compound, symmetry, functional, calculated smallest direct gap [eV], measured
ordered Mg₀.₂₅Zn₀.₇₅Te, "P4̄m2, tetragonal", GGA-PBEsol, 1.390, "Mg0.25Zn0.75Te (alloy, F-43m): band gap = 2.4 eV (UV-vis-NIR transmittance)"